First-principles data

Compound & Space group & Case & Theory & Remark & Result & expt. \\
\hline
Zr$_3$TiC$_2$Sn$_2$ & P3m1, trigonal & +2.4% strain applied along the [11$\bar{2}$0] axis & DFT-r2SCAN & - & lattice parameter along the a axis 3.335 Å; lattice constant c 14.34 Å; density ρ 6.914 g/cm³; mean NN distance 2.446 Å; shortest Ti nearest-neighbour distance 2.172 Å; longest center-to-vertex distance in the Ti coordination polyhedron 2.219 Å & - \\
CuMn$_4$V$_5$ & P4/mmm, tetragonal & at 3 GPa & DFT-PBEsol & - & mean atomic volume 11.5 Å^3/atom & - \\
Cu$_3$Fe$_2$Ge & P6$_3$/mmc, hexagonal & - & PBEsol+DMFT & - & maximum long-time d-shell magnetic moment in the paramagnetic phase 2.407 μB; largest equal-time local magnetic moment of any d shell 2.655 μB & - \\
Ti$_2$PbCaO$_6$ & Amm2, orthorhombic & - & mBJ & doubtful & harmonic mean of the directional hole effective masses 1.108 m_e & - \\
TiHf$_7$C$_2$N$_2$ & Pmm2, orthorhombic & - & DFT-HSE06 & - & near-Fermi-level density of states (DOS, window half-width ≈ 0.4 eV) 0.342 states/eV per atom & - \\
C$_8$H$_{12}$Cl$_4$N$_4$O$_2$V$_2$ & P$\bar{1}$, triclinic & at 0.5 GPa & optB88-vdW+U & - & maximum spin magnetic moment on a single atom 1.017 μB & - \\
HgIn2O4 & Fd-3m & - & DFT-HSE06 & - & mean atomic volume 14.3 Å^3/atom & - \\
In$_2$SnSe$_4$ & R$\bar{3}$m, rhombohedral & - & DFT (LDA) & - & enthalpy of formation -0.51 eV/atom & - \\
SnGa$_2$ZnO$_6$ & R3, rhombohedral & - & DFT-r2SCAN & - & enthalpy of formation -1.91 eV/atom & - \\
Ti7Te & Fm-3m & at 12 GPa & DFT-PBEsol & - & mean atomic volume 15.4 Å^3/atom & - \\
RhPbRbF$_6$ & F$\bar{4}$3m, cubic & - & DFT-HSE06 & - & mean atomic volume 15.3 Å^3/atom & - \\
Ni8Zn & I4/mmm & - & DFT-PBEsol & - & incompressibility 216 GPa & - \\
Pt$_4$CaO$_8$ & R$\bar{3}$m, rhombohedral & - & DFT-r2SCAN & - & near-Fermi-level density of states (DOS, window half-width ≈ 0.4 eV) 0.649 states/eV per atom & - \\
CaSrNaKCl$_6$ & R3, rhombohedral & - & MACE-MPA-0 (machine-learned potential) & - & incompressibility 22 GPa & - \\
SnSeO$_5$ & C2/c, monoclinic & at 1.5 GPa & DFT-PBEsol & doubtful & harmonic mean of the directional hole effective masses 2.730 m_e & - \\
YOF & P63/mmc & - & DFT-HSE06 & - & calculated E$_g$ 5.61 eV & YOF (R-3m): band gap = 7.2 eV (powder) \\
PbBaCl & R$\bar{3}$m, rhombohedral & - & rev-vdW-DF2 & - & C44 19.95 GPa; Poisson's ratio (Voigt–Reuss–Hill average) 0.306 & - \\
SnGe$_2$SSe$_5$ & Cm, monoclinic & (001) biaxial strain, ε = +0.8% & PET-OMat-S+D3(BJ) (machine-learned potential) & - & mean atomic volume 23.2 Å^3/atom & - \\
InZnMg & C2/m, monoclinic & - & PET-OMAD-S (machine-learned potential) & - & lowest q = 0 optical phonon frequency ν$_{opt}$ (minus sign if imaginary) 69.64 1/cm & - \\
CuTlO2 & P-4m2 & - & BEEF-vdW & - & near-Fermi-level density of states (DOS, window half-width ≈ 0.2 eV) 0.759 states/eV per atom; ⟨v$_F$⟩ 1.063 10⁵ m/s; Hill shear modulus 6.96 GPa; VRH-averaged elastic modulus E 20.20 GPa; C11 129.1 GPa; C12 80.69 GPa & - \\
Nb2C & P-3m1 & +1% biaxial strain in the (11-20) plane & DFT-r2SCAN & - & mean atomic volume 14.3 Å^3/atom & - \\
neptunium monophosphide & Fm$\bar{3}$m, cubic & - & PBEsol+SOC & doubtful: the average over energy may be far from the value at the Fermi level itself, and can even change the other way & near-Fermi-level density of states (DOS, window half-width ≈ 0.2 eV) 2.650 states/eV per atom & - \\
Bi$_5$Cu$_4$U$_2$ & I4/mmm, tetragonal & - & PBEsol+D3(BJ) & not the ground state & total magnetic moment per atom 0.39 μB per atom & - \\
Al$_4$NiCoRu$_2$ & P4mm, tetragonal & - & HSE12 & - & near-Fermi-level density of states (DOS, window half-width ≈ 0.2 eV) 0.210 states/eV per atom & - \\
W$_3$V$_3$Sb$_2$ & R32, rhombohedral & - & DFT-PBEsol & - & near-Fermi-level density of states (DOS, window half-width ≈ 0.2 eV) 0.647 states/eV per atom & - \\
CaZn7O12 & Im-3 & +1% biaxial strain in the (001) plane & SevenNet-0 (machine-learned potential) & - & mean atomic volume 11.0 Å^3/atom & - \\
Al$_2$YLaO$_6$ & Pmma, orthorhombic & ordered, space group Pmma, 67% unlike pairs & DFT-PBEsol & - & enthalpy of formation -3.40 eV/atom & - \\
GaAlCa$_2$N$_2$ & P4mm, tetragonal & - & DFT-PBEsol & doubtful: the k-mesh, or the interpolation on it, may be too coarse & near-Fermi-level density of states (DOS, window half-width ≈ 0.2 eV) 0.148 states/eV per atom & - \\
Hf2SnS4Se2 & P3m1 & +1.5% biaxial strain in the (0001) plane & TASK & - & threshold energy for strong absorption (10 per micrometer) 2.734 eV; 589 nm reflectivity 23.88 %; 589 nm refractive index 2.912; absorption index k at 589 nm 0.005; 193 nm refractive index 2.430; absorption index k at 193 nm 1.728 & - \\
Bi$_2$Sb$_4$SeTe$_8$ & P3m1, trigonal & +2.25% [1$\bar{1}$00]/[11$\bar{2}$0] shear strain & r²SCAN+D3(BJ) & - & E$_{strain}$ 1.414 meV per atom; τ$_{shear}$ 0.617 GPa & - \\
c-boron nitride & - & - & GFN1-xTB (tight binding) & - & harmonic mean of the directional hole effective masses 0.743 m_e & - \\
NiMnSrGe$_2$ & C2, monoclinic & - & PET-OMat-S (machine-learned potential) & - & v$_t$ (polycrystal) 2.352 km/s; Debye temperature from elastic constants 292.3 K & - \\